DFT results

Q: What does PBEsol give for neutral Te on the S site in SSeTeZn3 [P3m1] (vs. pure elements, 24 atoms/cell)?
A: The formation energy is 0.81 eV.

Q: What does PBEsol give for monoclinic KO3Cl [P21/m]?
A: The volume is 17.4 Å³/atom.
Measurements on it find a volume of 17.05 Å³/atom (diffraction).

Q: What does PBE give for Cs2MnHgF6 [Fm-3m]?
A: The largest spin moment on one atom is 2.784 μB.

Q: What does optB86b-vdW give for a sheet of brucite MgH2O2 [P-3m1] (3 layers)?
A: The hole mass (harmonic mean over directions) is 1.019 m_e.